Formula  Space group  System  Theory  Remark  Result  experimental value
K2Be2AsP  P-6m2  -  GGA-PBE  doubtful; without LO-TO splitting  highest zone-center phonon frequency 432 cm-1  -
rock-salt ScP  -  -  r²SCAN  -  density of states within about 0.2 eV of the Fermi level 0.103 states/eV per atom  -
anatase HfO2  I41/amd  -  B3LYP  -  computed band gap 6.42 eV  HfO2 (phase not stated): band gap 5.6 eV
tetragonal W$_5$Si$_3$  -  -  LDA  -  density of states within about 0.4 eV of the Fermi level 0.543 states/eV per atom  -
InGaPSb  I-4m2  -  GGA-PBE  -  energy relative to the Pmm2 order 5.760 meV/atom  -
rhombohedral intermetallic HgIn  R$\bar{3}$m  (0001) plane strained biaxially by +1.2%  r²SCAN  doubtful: the k-mesh, or the interpolation on it, may be too coarse  energy relative to the unstrained cell 0.732 meV/atom; mean in-plane stress, positive in tension 0.341 GPa  -
columbite-type SnO$_2$  -  -  GGA-PBEsol  doubtful  volume 12.0 Å³/atom  SnO2 (P42/mnm): volume 11.92 Å³/atom (diffraction)
trigonal InScN$_2$ (indium scandium nitride)  P3m1  lattice parameters set to InGaN$_2$ values  LDA  -  computed smallest direct gap 1.803 eV  -
orthorhombic Pb$_3$Zr$_2$HfO$_9$ (lead zirconium hafnium oxide)  Amm2  -  LAK  -  mean electron effective mass 0.36 m_e  -
monoclinic ZrGeSiS$_6$  P2  -  GGA-PBE  -  mean electron effective mass 1.07 m_e  -
rhombohedral LiNbO$_3$  R3c  (0001) plane strained biaxially by -3%  LDA  -  volume 9.8 Å³/atom  unstrained LiNbO3 (R3c): volume 10.55 Å³/atom (diffraction)
MgCdHg2S4  Pmm2  -  PET-MAD-S 1.6 (machine-learned potential)  -  shear modulus (Hill average) 14.63 GPa; Young's modulus (Hill average) 40.42 GPa; Poisson's ratio (Hill average) 0.381; longitudinal speed of sound in a polycrystal 3.713 km/s; transverse speed of sound in a polycrystal 1.628 km/s; elastic Debye temperature 187.1 K  -
fcc Ag  -  -  GGA-PBE  -  volume 17.8 Å³/atom  volume 16.87 Å³/atom (diffraction)
rhombohedral CdSnO$_3$ (cadmium tin oxide)  R32  +3% (11$\bar{2}$0) biaxial strain, out-of-plane dimension fixed  HSE06@PBE  -  computed band gap 1.52 eV  unstrained CdSnO3 (perovskite): band gap 3.0 eV
monoclinic NaLi$_3$H$_8$N$_4$  C2  P = 1.5 GPa  GGA-PBE  -  mean electron effective mass 0.53 m_e  -
orthorhombic intermetallic NiAuSn$_8$  C222  -  SevenNet-l3i5 (machine-learned potential)  -  lowest optical phonon at the zone centre (negative if imaginary) 30.13 cm⁻¹  -
Sn$_4$S$_2$SeTe  -  sheet  HSE06  -  computed band gap 1.10 eV  -
zinc-blende InSb  F$\bar{4}$3m  -  GGA-PBE  -  shear modulus (Hill average) 19.60 GPa; Young's modulus (Hill average) 50.15 GPa; elastic constant C11 55.37 GPa; elastic constant C12 29.15 GPa; elastic constant C44 25.66 GPa; Poisson's ratio (Hill average) 0.279  shear modulus 22.1 GPa (isotropic average of measured elastic constants), Young's modulus 61.9 GPa (zincblende, isotropic polycrystal average), C11 66 GPa (zincblende), C12 36.7 GPa (ZnS type, single crystal, adiabatic), C44 30.2 GPa (cubic ZnS structure), Poisson's ratio 0.298 (isotropic average of measured elastic constants)
rhombohedral GeSi$_7$C$_8$  R3m  -  GGA-PBE  -  formation energy -0.18 eV/atom  -
tetragonal BaPbO$_2$S  P4/mmm  -  MACE-MPA-0 (machine-learned potential)  -  volume 20.5 Å³/atom  -
Au3CuNi2Sn2  Amm2  -2.4% uniaxial strain along [100]  GGA-PBEsol  -  lattice constant a 3.995 Å; lattice constant b 5.700 Å; lattice constant c 11.44 Å; density 12.87 g/cm³; mean distance to the nearest neighbour 2.578 Å; shortest distance from Sn to its first shell of neighbours 2.575 Å  -
Fe2CoNiB4  Pm  +3% biaxial strain in the (010) plane  GGA-PBEsol  -  longest distance from Co to its first shell of neighbours 2.180 Å; strain normal to the (010) plane -2.903 %  -
Ag2Li2Ta3NbO12  R3  +1.6% biaxial strain in the (0001) plane  GGA-PBE  -  computed band gap 2.18 eV  -
trigonal Ga$_3$P$_2$As  P3m1  ε_[0001] = +2.25%, uniaxial  LDA  -  energy relative to the unstrained cell 5.010 meV/atom; uniaxial stress, positive in tension 3.493 GPa  -